Calculated properties

Calculations on AgCuZrS3 (#63) with DFT-LDA yield a theoretical minimum vertical band gap of 0.461 eV.
Calculations on KLiTaNbO6 (#146) with SCAN yield a theoretical minimum vertical band gap of 3.250 eV.
With GLLB-SC, we obtain for ZnCdSSe (#6) a theoretical minimum vertical band gap of 1.896 eV. When Cd0.5Zn0.5S0.5Se0.5 (wurtzite, P63mc) is measured, the band gap is 2.45 eV (film, 300 K, optical transmission).
With LAK, we obtain for HfWO5 (#107) a theoretical minimum vertical band gap of 2.090 eV.
Calculations on orthorhombic tridymite (silica) (#20) with PBE+D4 yield a theoretical minimum vertical band gap of 6.332 eV. Experiment gives SiO2 (P42/mnm) an optical gap of 8.75 eV (single crystal, 290 K, optical absorption threshold).
With HSE06@PBE, we obtain for WSSe (#6) (ε_biax = -3.6% in the (001) plane) a theoretical minimum vertical band gap of 1.425 eV. In experiments on WSSe (alloy, P63/mmc), the optical gap is 1.77 eV (1 layer, micro-photoluminescence peak).
With PBE0@PBE, we obtain for GeSi3O8 (Immm) (at 8 GPa) a theoretical minimum vertical band gap of 7.033 eV.
Calculations on Zn3S2Se (#156) (3 GPa) with GW (G₀W₀@PBEsol) yield a theoretical minimum vertical band gap of 2.740 eV.
Calculations on ordered RuGe0.75Si0.25 (#146) (ε_biax = -0.75% in the (0001) plane) with DFT (r2SCAN) yield a theoretical minimum vertical band gap of 0.303 eV.
With GW (G₀W₀@PBEsol), we obtain for rocksalt magnesium oxide (ε_biax = +2.4% in the (001) plane) a theoretical minimum vertical band gap of 6.494 eV. As measured, unstrained MgO (Fm-3m) has a band gap of 7.8 eV.
Calculations on cubic CaZrO3 (Pm-3m) with GW (G₀W₀@PBE) yield a theoretical minimum vertical band gap of 5.146 eV.
With GFN1-xTB (tight binding), we obtain for zirconium disulfide (ZrS2) (#141) a theoretical minimum vertical band gap of 0.929 eV.